We ran r2SCAN meta-GGA on interstitial Co in Zr8CO3 [C2/m] and found that its Co binding energy (one added atom) is -1.23 eV, its relaxation volume Ω_rel of an interstitial cobalt atom is 12.3 Å³ and its difference in total cell magnetic moment (with minus without one interstitial Co atom) is 0.00 Bohr magnetons.
When the (010) surface of Cu2As2O7 [C2/c] is calculated with r2SCAN meta-GGA, the surface energy σ is 0.6 J/m2.
We ran r2SCAN meta-GGA on triclinic GaZn3AgSe5 [P1] and found that its mass density is 5.41 g/cm^3, its E_hull (compound itself excluded from the hull) is 14 meV per atom and its cohesive energy is 2.99 eV atom⁻¹.
When tetragonal AlNi6W [P4/mmm] is calculated with r2SCAN meta-GGA, the mass density is 10.35 g/cm^3, the E_hull (compound itself excluded from the hull) is 24 meV per atom, the cohesive energy is 5.16 eV atom⁻¹ and the DOS(E_F) is 0.78 per eV per atom.
When tetragonal VNbO5 [P4/nmm] is calculated with a fit to the RPA's screening (on r²SCAN's bands), the inverse screening radius is 1.32 Å⁻¹.
When the (101) orthorhombic WScSi surface [Pnma] is calculated with r2SCAN meta-GGA, the r²SCAN ΔE_ads(O) is -3.31 eV, the r²SCAN ΔE_ads(C) is 1.14 eV and the r2SCAN adsorption energy of C relative to that of O is 4.45 eV.
We ran r2SCAN meta-GGA on rhombohedral Y2SeS [R3m] and found that its elongation ratio of the Wulff shape is 1.03, its equilibrium crystal shape (ECS) flatness is 1, its fraction of the Wulff shape covered by the predominant {hkl} family is 45 %, its weighted surface energy γ̄ (Wulff shape) is 0.911 J/m2, its formation energy of a 5 nm nanoparticle is -1.984 eV atom⁻¹ and its Wadell sphericity of the Wulff polyhedron is 0.92.
We ran r²SCAN, from the Fermi surface on rhombohedral Al13Fe3 [R3c] and found that its mean plasma frequency is 1.94 eV.
We ran DFT (PBEsol) on the (10-12) hexagonal Sn3NiZr5 surface [P6_3/mcm] (spin-unpolarized) and found that its electron work function is 4.1 eV.
We ran HSE06 hybrid DFT on monoclinic InBi2O4F [P2/m] and found that its calculated minimum direct band gap is 2.82 eV.
When orthorhombic Ga15Ir24La8As [Cmm2] is calculated with r2SCAN meta-GGA, the modulus of rigidity (G) is 92 GPa and the E-modulus is 236 GPa.
When L12 lanthanum tristannide [Pm-3m] is calculated with r2SCAN meta-GGA, the modulus of rigidity (G) is 28 GPa and the E-modulus is 73 GPa. When it is measured, the Young's modulus is 64 GPa (nanoindentation).
When hexagonal Nb2Ti3Ge3 [P6_3/mcm] is calculated with r2SCAN meta-GGA, the cell volume per atom is 17 Å³ per atom.
We ran r²SCAN+rVV10 on the (31-1) monoclinic Sc5O7 surface [C2/m] and found that its electron work function is 1.9 eV.
When orthorhombic Ga2SrB2O7 [Cmcm] is calculated with HSE06 hybrid DFT, the cell volume per atom is 12 Å³ per atom. As measured, it has a volume of 11.67 Å³/atom (diffraction).
When the (100) orthorhombic Be2CdSe3 surface [Fdd2] is calculated with r2SCAN meta-GGA, the surface energy σ is 0.4 J/m2.
We ran r²SCAN+rVV10 on K2PtC2 [P-3m1] and found that its cell volume per atom is 23 Å³ per atom.
When the (311) cubic ZnLi2Ge surface [F-43m] is calculated with r²SCAN+rVV10 (remark: may be polar), the surface energy σ is 1.0 J/m2.
We ran r2SCAN meta-GGA on the (110) tetragonal ZnMgSi2P4 surface [I-4] and found that its surface energy σ is 0.9 J/m2.
When orthorhombic Y3SbO7 [Cmcm] is calculated with r2SCAN meta-GGA, the mass density is 5.72 g/cm^3, the E_hull (compound itself excluded from the hull) is -53 meV per atom and the cohesive energy is 6.41 eV atom⁻¹.
We ran HSE06 hybrid DFT on orthorhombic VZn2N3 [Cmc2_1] and found that its calculated energy gap is 2.5 eV. When VZn2N3 (alloy, P63mc) is measured, the band gap is 2.15 eV (film, optical transmittance edge).
When trigonal RbGeIO6 [P312] is calculated with r2SCAN meta-GGA, the cell volume per atom is 16 Å³ per atom.
When BiSb3Se6 [P21/m] is calculated with r²SCAN+rVV10, the magnetic moment per atom is 0.0 Bohr magnetons per atom.
We ran r2SCAN meta-GGA on calcite calcium carbonate [R-3c] and found that its bulk elastic modulus is 83 GPa. Measurements on CaCO3 (R-3c) find a bulk modulus of 76.8 GPa (calcite, isotropic polycrystalline average).